{"compound": "Sc3Sb2Te", "space_group": "No. 12", "method": "PET-MAD-S 1.6 (machine-learned potential)", "lowest optical-branch frequency at the BZ center (negative for an imaginary mode) [cm-1]": 58.41}
{"compound": "PdCs2I2Br4", "space_group": "No. 139", "system": "S-for-Br substitution, 1 of 16 replaced", "method": "hybrid DFT (HSE06)", "calculated maximum bandgap in the neighbourhood of the Fermi energy [eV]": 1.109, "calculated ε(lowest unoccupied) − ε(highest occupied) [eV]": 1.109, "total spin magnetic moment of the cell [μ_B]": 1, "highest spin magnetic moment among all atomic sites [μ_B]": 0.529}
{"compound": "AgAuCl4 (silver tetrachloroaurate)", "system": "Pb-for-Ag substitution in a sheet, 1 of 6 replaced", "method": "DFT-PBEsol", "calculated maximum bandgap in the neighbourhood of the Fermi energy [eV]": 0.867, "calculated ε(lowest unoccupied) − ε(highest occupied) [eV]": 0.000}
{"compound": "Y2SbTe", "space_group": "No. 166", "method": "DFT (r2SCAN)", "mean atomic volume [Å3/atom]": 29.7}
{"compound": "Zr6CN2", "space_group": "No. 162", "system": "neutral Zr-site vacancy, 27 atoms per supercell, pure elements as reference", "method": "TM", "remark": "doubtful: it includes the strain energy of another functional's geometry", "E_form [eV]": 4.23}
{"compound": "Al2GaMg2", "space_group": "No. 10", "system": "(0 0 1) facet, film 13.8 angstroms in thickness", "method": "hybrid DFT (HSE06)", "calculated E_gap [eV]": 0.00}
{"compound": "Ti6PdIn", "space_group": "Pm-3", "system": "neutral Pd vacancy, 32-atom cell, from the pure elements", "method": "hybrid DFT (HSE06)", "remark": "doubtful: it includes the strain energy of another functional's geometry", "E_form [eV]": 4.75}
{"compound": "MgNi4Zn", "space_group": "F-43m", "system": "neutral Ni-on-Zn antisite, 24-atom cell, from the pure elements", "method": "r2SCAN+rVV10", "E_form [eV]": 0.80}
{"compound": "SnAlZn2Ba", "space_group": "No. 107", "system": "In-for-Al substitution, 1 of 5 replaced", "method": "hybrid DFT (HSE06)", "density of states within about 0.4 eV of the Fermi energy [states/eV per atom]": 0.286}
{"compound": "GeSiC", "space_group": "I41md", "system": "(110) surface, 5.9 Å film", "method": "DFT-PBEsol", "E_vac − EF [eV]": 5.07}
{"compound": "LiSr4TaNb2O12", "space_group": "I4/mmm", "method": "DD-r2SCANH", "calculated E_gap [eV]": 4.70}
{"compound": "PbBi2CdO6", "space_group": "No. 146", "system": "F-for-O substitution (site 1 of 2), 1 of 24 replaced", "method": "hybrid DFT (HSE06)", "remark": "doubtful: the cells may differ in a second way, such as a distortion that only some of them made, so their differences needn't come from the stated change", "calculated maximum bandgap in the neighbourhood of the Fermi energy [eV]": 1.159, "calculated ε(lowest unoccupied) − ε(highest occupied) [eV]": 1.159}
{"compound": "Ga2NAs", "space_group": "No. 6", "system": "C-for-N substitution (site 3 of 3), 1 of 6 replaced", "method": "DFT-PBEsol", "density of states within about 0.4 eV of the Fermi energy [states/eV per atom]": 0.104}
{"compound": "IrBi2", "space_group": "C2/m", "method": "HISS", "density of states within about 0.2 eV of the Fermi energy [states/eV per atom]": 0.401}
{"compound": "ZnMgHg2Se4", "space_group": "No. 82", "method": "DFT-PBEsol", "CBM effective mass [m_e]": 0.04}
{"compound": "SbTeCl", "space_group": "No. 156", "method": "r2SCAN+D3(BJ)", "calculated maximum bandgap in the neighbourhood of the Fermi energy [eV]": 1.229, "calculated ε(lowest unoccupied) − ε(highest occupied) [eV]": 1.229}
{"compound": "PdMnO4", "system": "Cl-for-O substitution (next to 2 Mn and 1 Pd) in a sheet, 1 of 24 replaced", "method": "DFT (r2SCAN)", "remark": "not the ground state", "total spin magnetic moment of the cell [μ_B]": 17, "highest spin magnetic moment among all atomic sites [μ_B]": 2.698}
{"compound": "Ni5AgTe8", "space_group": "No. 119", "system": "neutral Ag on the Te site (next to 4 Ni), 28 atoms per supercell, pure elements as reference", "method": "TM", "remark": "doubtful: it includes the strain energy of another functional's geometry", "E_form [eV]": 1.84}
{"compound": "CaSnO3 (calcium tin oxide)", "space_group": "No. 148", "system": "Sc-for-Sn substitution, 25% Sc doping", "method": "DFT (r2SCAN)", "calculated maximum bandgap in the neighbourhood of the Fermi energy [eV]": 3.875, "calculated ε(lowest unoccupied) − ε(highest occupied) [eV]": 0.000, "lab value": "undoped CaSnO3 (R-3): band gap = 4.4 eV (powder, optical absorption)"}
{"compound": "InAg", "space_group": "Pmma", "method": "DFT (LDA)", "mean atomic volume [Å3/atom]": 18.9}
{"compound": "TaHfBa2O6", "space_group": "No. 225", "method": "r2SCAN+SOC", "remark": "doubtful", "density of states within about 0.4 eV of the Fermi energy [states/eV per atom]": 0.196}
{"compound": "SnCoGe", "space_group": "F-43m", "method": "DFT-PBEsol", "mean atomic volume [Å3/atom]": 16.9}
{"compound": "SnCa12Si3O4", "space_group": "No. 229", "method": "hybrid DFT (HSE06)", "calculated E_gap [eV]": 0.47}
{"compound": "CeRu2P2", "space_group": "I4/mmm", "method": "DFT-PBEsol", "heat of formation [eV/atom]": -1.07}
{"compound": "AlGa7As2Sb6", "space_group": "No. 8", "system": "neutral O interstitial defect, 32 atoms per supercell, pure elements as reference", "method": "hybrid DFT (HSE06)", "remark": "doubtful: it includes the strain energy of another functional's geometry", "E_form [eV]": -1.78}
{"compound": "ordered W0.5Mo0.5O3", "space_group": "No. 6", "system": "N-for-O substitution (site 1 of 6), 1 of 24 replaced", "method": "PBE0@PBE", "calculated ε(lowest unoccupied) − ε(highest occupied) [eV]": 2.934}
{"compound": "Sn3Sr2O8", "space_group": "No. 12", "method": "DFT (LDA)", "calculated E_gap [eV]": 2.33}
{"compound": "PtCo2W", "space_group": "No. 119", "system": "neutral W-site vacancy, 36 atoms per supercell, pure elements as reference", "method": "DFT-PBEsol", "E_form [eV]": 2.36}
{"compound": "AlNiCoNb", "space_group": "No. 216", "method": "DFT-PBEsol", "magnetic moment per atom [Bohr magnetons per atom]": 0.20}
{"compound": "Hf3S4SeTe", "space_group": "No. 8", "system": "2D sheet, 2L", "method": "rVV10", "remark": "doubtful", "E_vac − E_VBM [eV]": 5.29}
{"compound": "AlCoFe7Nb3", "space_group": "No. 156", "system": "neutral Nb-site vacancy (next to 3 Al, 3 Co, 9 Fe and 1 Nb), periodic cell with 36 atoms", "method": "DFT-PBEsol", "remark": "not the ground state", "density of states within about 0.4 eV of the Fermi energy [states/eV per atom]": 1.199, "near-EF spin polarization [%]": -3.04, "total spin magnetic moment of the cell [μ_B]": 19, "highest spin magnetic moment among all atomic sites [μ_B]": 1.295}
{"compound": "Cu2MnRb2Te4", "space_group": "No. 12", "system": "(1 1 0) facet, film 7.6 angstroms in thickness", "method": "DFT (r2SCAN)", "γ_surf [J/m²]": 0.30}